GGA-PBEsol predicts that the SrTaNO2(010) surface (Pmc2_1) (5.7 Å film) has a conduction band minimum below the vacuum level of 1.00 eV.
GGA-PBEsol gives W on the Mo site (next to 1 Mo, 4 Si, 6 Ta and 4 Zr) in Zr3Ta3Mo2Si4 (Amm2) (1 in 4) a unit-cell parameter a of 5.105 Å, a b of 8.668 Å, a lattice parameter c of 8.861 Å, a mean distance between the dopant and its 15 nearest neighbours of 3.019 Å and a change in cell volume per atom of -0.059 %.
GGA-PBE gives the (10-10) surface of delta′-NbN (P63/mmc) (7.7 Å film) a specific surface energy of 2.16 J/m^2.
r2SCAN+D3(BJ)-ATM gives a neutral Sr-site vacancy in Sr2ZrTiO6 (I4/m) (40-atom cell, from the pure elements) (remark: doubtful: it includes the strain energy of another functional's geometry) a formation energy E_f of 9.82 eV.
MACE-MPA-0 (machine-learned potential) predicts that Ba3SrHg2Bi4 (Cm) has a mean atomic volume of 40.2 Å³ per atom.
GGA-PBEsol predicts that the PbCdTe2(11-20) surface (R-3m) (4.4 Å film) has a conduction band minimum below the vacuum level of 3.94 eV.
GGA-PBEsol predicts that a slab cut parallel to the (010) plane of CoCuSi2 (about 11 Å thick (on the ordered crystal's own axes)) has a DOS near E_F (about ±0.2 eV) of 0.502 states/eV per atom.
GGA-PBE predicts that the W(111) surface (Im-3m) (15.6 Å film) has a specific surface energy of 3.53 J/m^2. Measurements on W (Im-3m) find a mean surface energy of 2.8 J/m² (crystal-vapor).
WC predicts that FeCo2Ni (P4/mmm) has a DOS near E_F (about ±0.4 eV) of 1.058 states/eV per atom, a spin polarization near E_F of -31.74 % and a max. atomic spin moment m_s of 2.590 μ_B.
SevenNet-0 (machine-learned potential) predicts that the (11-20) surface of Ga2PSb (R3m) (8.3 Å film) has a specific surface energy of 0.40 J/m^2.
LDA gives the (010) surface of NaLiS2 (C2/m) (9.2 Å film) a VBM depth below vacuum of 4.87 eV.
PBE+D3(BJ) gives a sheet of HfPtS4 (P2/m) (1 layer) (remark: doubtful: the cell's symmetry or starting geometry may have kept it from a lower structure) a m_e* of 0.39 mₑ.
GGA-PBE predicts that the (101) face of Ba-122 (BaFe2As2) (7.6 Å film) (remark: doubtful) has a work function φ of 3.15 eV. When BaFe2As2 (122-type iron arsenide, I4/mmm) is measured, the work function is 1.8 eV ((001) face, photoemission spectroscopy).
GGA-PBEsol gives the Re3N(11-20) surface (P-6m2) (8.4 Å film) a specific surface energy of 4.06 J/m^2.
GGA-PBEsol predicts that antifluorite Li2Se has a mean electronic dielectric constant ε_∞ of 4.408, an isotropically averaged refractive index n(λ → ∞) of 2.099 and an optical anisotropy Δn (n_e − n_o) of 0.000.
GGA-PBE predicts that the (110) surface of MnCo2Au (Pmm2) (6.4 Å film) has a work function φ of 4.65 eV.
GGA-PBE gives the hexagonal CdTe(11-20) surface (14.0 Å film) an average nearest-neighbor distance of 2.823 Å, a vertical distance between the film's topmost and bottommost nuclei of 12.07 Å and a closest atom–atom distance of 2.785 Å.
GGA-PBEsol predicts that MnP-type PdGe (Pnma) has a mean atomic volume of 15.8 Å³ per atom. When it is measured, the volume is 15.75 Å³/atom (diffraction).
PBE+D3(BJ) gives an isolated sheet of 6R-TaSe2 (R3m) (1 layer) a work function φ of 4.62 eV. Measurements on TaSe2 (P63/mmc) find a work function of 5.5 eV (film, 4 layers, in-situ ultraviolet photoemission).
r²SCAN gives the IrPd2NiGe2(001) surface (P-4m2) (19.1 Å film) a work function φ of 4.71 eV.
GGA-PBE predicts that the ordered NiGe0.5Si0.5(110) surface (Pmm2) (6.9 Å film) has a work function φ of 4.69 eV.
GGA-PBEsol gives the (110) face of cubic diamond (C) (16.4 Å film, hydrogen-capped) a VBM depth below vacuum of 2.97 eV.
LDA gives Se on the I site (next to 2 Cd) in CdMgBr2I2 (Pmm2) (1 in 8) (remark: doubtful: the moment doesn't fit the electron count, so bands are partly filled on this k-mesh) a calculated widest band gap in the vicinity of the Fermi level of 1.832 eV and a calculated E_LUMO − E_HOMO of 0.000 eV.
GGA-PBE predicts that a neutral H interstitial in Si2CO6 (C2) (36-atom cell) has a largest displacement of a host atom of 0.977 Å.
GGA-PBE gives MnFeTe2 (P-3m1) a max. atomic spin moment m_s of 3.647 μ_B.
GGA-PBE predicts that the S-MgCuAl2(001) surface (14.2 Å film) has a work function φ of 4.29 eV.
HSEsol predicts that PbSnS2 (R-3m) has a calculated electronic band gap of 0.29 eV. Measurements on PbSnS2 (Pnma) find an optical gap of 1.05 eV.
GGA-PBE gives the rock-salt ScN(001) surface (11.3 Å film) an average nearest-neighbor distance of 2.209 Å, a vertical distance between the film's topmost and bottommost nuclei of 8.936 Å and a closest atom–atom distance of 2.185 Å.
PBE0 predicts that TlMgCl3 (P6_3/mmc) has a calculated electronic band gap of 6.28 eV.
GGA-PBEsol predicts that Sb substituting for Cd (4-fold site) in Cd2AsBr (P3m1) (1 in 18) (remark: doubtful: the moment doesn't fit the electron count, so bands are partly filled on this k-mesh) has a total spin moment per cell of 2 μ_B and a max. atomic spin moment m_s of 0.422 μ_B.
GGA-PBE gives B on the Ga site in ordered Ga0.5Al0.5N (Pmc2_1) (1 in 8) a unit-cell parameter a of 3.135 Å, a b of 5.416 Å, a lattice parameter c of 5.077 Å, a mean distance between the dopant and its 4 nearest neighbours of 1.668 Å and a change in cell volume per atom of -3.737 %.
r2SCAN+rVV10 predicts that the L12 AlFe3(111) surface (Pm-3m) (10.4 Å film) has a work function φ of 4.86 eV.